Calculated properties

DFT (LDA) run on KGeH3 (space group P21/m) finished: cell volume per atom = 15 A^3/atom
DFT (LDA) run on HgPbS (space group P3m1) finished: cell volume per atom = 24 A^3/atom
SevenNet-0 (machine-learned potential) run on Hf3O8Pb (space group Immm), biaxially strained by -2% in the (001) plane finished: cell volume per atom = 13 A^3/atom
DFT-r2SCAN run on Ag2GaBSSe3 (space group P1) finished: cell volume per atom = 21 A^3/atom
DFT-PBEsol run on TaNbV3Al (space group R3m) finished: cell volume per atom = 15 A^3/atom
DFT-PBEsol run on MoO4Zn (space group I41/a), under 4 GPa finished: cell volume per atom = 10 A^3/atom [expt.: MoO4Zn (P-1) at ambient pressure: volume = 14.27 Å³/atom (diffraction)]
DFT-PBEsol run on As4Ca3Cd2 (space group C2/m) finished: cell volume per atom = 23 A^3/atom
r2SCAN+D3(BJ) run on BSe (space group P-3m1) finished: cell volume per atom = 16 A^3/atom
rev-vdW-DF2 run on B4As3N (space group P-43m) finished: cell volume per atom = 12 A^3/atom
DFT-PBEsol run on body-centered cubic Nb, +1.5% uniaxial deformation along [001] finished: cell volume per atom = 18 A^3/atom [expt.: unstrained Nb (Im-3m): volume = 17.98 Å³/atom (diffraction)]
PET-OMat-S (machine-learned potential) run on BaCaO4Sr2 (space group Cmmm), biaxially strained by -2.4% in the (001) plane finished: cell volume per atom = 17 A^3/atom
DFT-PBEsol run on K3Na4RbS4 (space group I4mm) finished: cell volume per atom = 26 A^3/atom
GFN1-xTB (tight binding) run on Pb5Se4Te (space group R-3m), at 8 GPa finished: cell volume per atom = 25 A^3/atom
DFT-PBEsol run on Cl6CsLi2Rh (space group R-3), under 6 GPa finished: cell volume per atom = 22 A^3/atom
DFT-PBEsol run on CsGaTe2 (space group C2/c) finished: cell volume per atom = 39 A^3/atom
r2SCAN+SOC run on C3Nb4Ta2 (space group P3m1) finished: cell volume per atom = 14 A^3/atom
DFT-PBEsol run on α-F2Pb finished: cell volume per atom = 16 A^3/atom [expt.: volume = 15.91 Å³/atom (diffraction)]
OFR2 run on ordered Si0.5Ge0.25Sn0.25 (space group P3m1) finished: cell volume per atom = 24 A^3/atom
DFT-PBEsol run on HfNiP (space group P-6m2), biaxially strained by +2.4% in the (0001) plane finished: cell volume per atom = 14 A^3/atom
optB88-vdW run on AuPSr2 (space group R3m) finished: cell volume per atom = 31 A^3/atom
rigid-ion Morse (force field) run on cubic perovskite O3SiSr finished: cell volume per atom = 10 A^3/atom [expt.: O3SiSr (C2/c): volume = 14.87 Å³/atom (293 K, diffraction)]
DFT-PBEsol run on BrK (space group P42/mnm) finished: cell volume per atom = 51 A^3/atom [expt.: BrK (Fm-3m): volume = 35.69 Å³/atom (diffraction)]
DFT (LDA) run on PtIn (space group R-3m) finished: cell volume per atom = 17 A^3/atom
DFT-r2SCAN run on Rb2NaInI4 (space group P2/m) finished: cell volume per atom = 44 A^3/atom
HISS run on MnGa2 (space group P6/mmm) finished: cell volume per atom = 17 A^3/atom
SevenNet-0 (machine-learned potential) run on AgCs3Te (space group P63/m) finished: cell volume per atom = 50 A^3/atom
r2SCAN+SOC run on Cl5Cs4Tl (space group I4), +1.2% uniaxial deformation along [100] finished: cell volume per atom = 41 A^3/atom
SOGGA run on BeHg3Se2Te2 (space group Pmm2) finished: cell volume per atom = 28 A^3/atom
DFT-PBEsol run on GeV (space group P213) finished: cell volume per atom = 14 A^3/atom
DFT-PBEsol run on SZn (space group P63mc), biaxially strained by +3% in the (0001) plane finished: cell volume per atom = 20 A^3/atom [expt.: unstrained SZn (16-layer polytype, P63mc): volume = 19.78 Å³/atom (diffraction)]
DFT-PBEsol run on CaFe2Si2 (space group Fmmm) finished: cell volume per atom = 15 A^3/atom
DFT-HSE06 run on HgPb2S5Sn2 (space group R-3m) finished: cell volume per atom = 25 A^3/atom